Within PBE, orthorhombic Hf₂SnGeO₈ in Cmmm is found to have a theoretical band gap of 2.07 eV.
orthorhombic AlGa₂N₃ in Imm2 ((001) biaxial strain, ε∥ = +1.5%, ε⊥ = 0) was studied in PBE+D3(BJ), where its theoretical band gap equals 2.27 eV. In experiments on AlGa2N3 (alloy, P63mc), the band gap is 4.09 eV (film, photoluminescence peak).